Calculated properties

HSE06 run on ordered Mg₀.₄Zn₀.₆Se₀.₆Te₀.₄ (Cm), neutral Te antisite on the Se site (site 3 of 3), 30-atom cell finished: calculated largest spacing between adjacent energy levels near the Fermi level = 2.542 eV, calculated energy of the lowest unoccupied state relative to the highest occupied state = 2.542 eV
LAK run on SnW₂S₄Se₂, neutral Sn antisite on the Se site (8-fold site) in a sheet, 27-atom cell finished: calculated largest spacing between adjacent energy levels near the Fermi level = 0.415 eV, calculated energy of the lowest unoccupied state relative to the highest occupied state = 0.415 eV
HSE06 run on ordered In₀.₅Ga₀.₅As₀.₅Sb₀.₅ (I2₁2₁2₁), Ge replacing As, 12.5% Ge finished: calculated largest spacing between adjacent energy levels near the Fermi level = 0.281 eV, calculated energy of the lowest unoccupied state relative to the highest occupied state = 0.000 eV
HISS run on MgBa₂Si₂O₇ (C2/c), Sn replacing Si, 1 in 8 (remark: doubtful: the cell isn't fully relaxed) finished: calculated largest spacing between adjacent energy levels near the Fermi level = 6.449 eV, calculated energy of the lowest unoccupied state relative to the highest occupied state = 6.449 eV; vs lab value: MgBa2Si2O7 (phase not stated): band gap 7.44 eV (approximate, host of Eu-doped phosphor, photoluminescence excitation)
B3LYP run on orthorhombic ScLaO₃ (Pnma) finished: calculated largest spacing between adjacent energy levels near the Fermi level = 6.141 eV, calculated energy of the lowest unoccupied state relative to the highest occupied state = 6.141 eV; vs lab value: band gap 6.0 eV (onset of optical conductivity)
DSH run on LaBiO2Te (I4mm) finished: calculated largest spacing between adjacent energy levels near the Fermi level = 1.521 eV, calculated energy of the lowest unoccupied state relative to the highest occupied state = 1.521 eV
HISS+SOC run on Ta2O5 (Pmmn), V substituting for Ta, 6.25% V finished: calculated largest spacing between adjacent energy levels near the Fermi level = 4.008 eV, calculated energy of the lowest unoccupied state relative to the highest occupied state = 4.008 eV; vs lab value: Ta2O5 (phase not stated): band gap 4.0 eV (n-type)
HSE06 run on SrCsCl₃ (P4/mbm), Se replacing Cl (2-fold site), 1 in 18 finished: calculated largest spacing between adjacent energy levels near the Fermi level = 3.216 eV, calculated energy of the lowest unoccupied state relative to the highest occupied state = 1.688 eV, net magnetic moment of the simulation cell (spin only) = 1 μB, highest spin magnetic moment among all atomic sites = 0.755 μB